When Sc2Bi2Sb2Te9 in Cm is calculated with r2SCAN+D3(BJ), the enthalpy of formation is -0.6 eV/atom.
We ran hybrid DFT (HSE06) on MnBSi in P21/m and found that its enthalpy of formation is 0.2 eV/atom.
When CuCo3Al2 in P4/mmm is calculated with MACE-MPA-0 (machine-learned potential), the enthalpy of formation is -0.3 eV/atom.
We ran DFT (PBEsol) on KDyTe2 in R-3m and found that its enthalpy of formation is -1.4 eV/atom.
We ran DFT (r2SCAN) on Hg2SSe in R3m (R3m order with 38% unlike pairs) and found that its enthalpy of formation is -0.2 eV/atom.
When NiGa3 in P42/mnm is calculated with DFT (r2SCAN), the enthalpy of formation is -0.2 eV/atom.
We ran MS0 on indium(III) telluride in Fdd2 (remark: doubtful: it includes the strain energy of another functional's geometry) and found that its enthalpy of formation is -0.2 eV/atom. In the lab, In2Te3 (F-43m) shows a formation enthalpy of -191.6 kJ/mol, or -0.3972 eV/atom (298.15 K).
We ran PET-OMat-S (machine-learned potential) on Y2Co5Sb2 in P4/mmm and found that its enthalpy of formation is -0.1 eV/atom.
We ran MACE-MPA-0 (machine-learned potential) on IrPt4Ag3 in P3m1 and found that its enthalpy of formation is 0.1 eV/atom.
We ran hybrid DFT (HSE06) on NbWMn2 in Pm-3m (remark: doubtful: it includes the strain energy of another functional's geometry) and found that its enthalpy of formation is 0.7 eV/atom.
When NiAs-type PtSb is calculated with DFT (PBEsol), the enthalpy of formation is -0.4 eV/atom. Measurements on it find a formation enthalpy of -105 kJ/mol (298.15 K, direct synthesis calorimetry).
We ran DFT (r2SCAN) on PdAu5Ag4 in Cmmm and found that its enthalpy of formation is -0.1 eV/atom.
We ran r2SCAN+SOC on ScZr2Au3Al3 in Amm2 (remark: doubtful: it includes the strain energy of another functional's geometry) and found that its enthalpy of formation is -0.8 eV/atom.
We ran BEEF-vdW on IrPt4Ni3Si4 in Pm (remark: doubtful: it includes the strain energy of another functional's geometry) and found that its enthalpy of formation is -0.6 eV/atom.
When PbMgF4 in Cmcm is calculated with vdW-DF2, the enthalpy of formation is -3.3 eV/atom.
When NiNb2O6 in P-421m is calculated with DFT (PBEsol), the enthalpy of formation is -2.3 eV/atom.
When B20 CoSi in P213 is calculated with DFT (r2SCAN), the enthalpy of formation is -0.5 eV/atom. Measurements on it find a formation enthalpy of -100.8 kJ/mol (298 K).
We ran PET-OMAD-S (machine-learned potential) on ScGeSbSe4 in R3m (remark: doubtful: it includes the strain energy of another functional's geometry) and found that its enthalpy of formation is -0.7 eV/atom.
We ran r2SCAN+D3(BJ) on In2TeSe in P3m1 and found that its enthalpy of formation is -0.5 eV/atom.
We ran optPBE-vdW on ZrMoSi in Pnma (remark: doubtful: it includes the strain energy of another functional's geometry) and found that its enthalpy of formation is -0.7 eV/atom.
When Pu2InSi in P4/mmm is calculated with BEEF-vdW (remark: not the ground state), the enthalpy of formation is -0.3 eV/atom.
We ran AM05 on Hf2RuAl3 in P63/mmc and found that its enthalpy of formation is -0.6 eV/atom.
When Sr2VPtO6 in Fm-3m is calculated with DFT (r2SCAN), the enthalpy of formation is -2.3 eV/atom.
When Pt4Cu3Ag2 in Imm2 is calculated with DFT (r2SCAN) (remark: doubtful: it includes the strain energy of another functional's geometry), the enthalpy of formation is 0.0 eV/atom.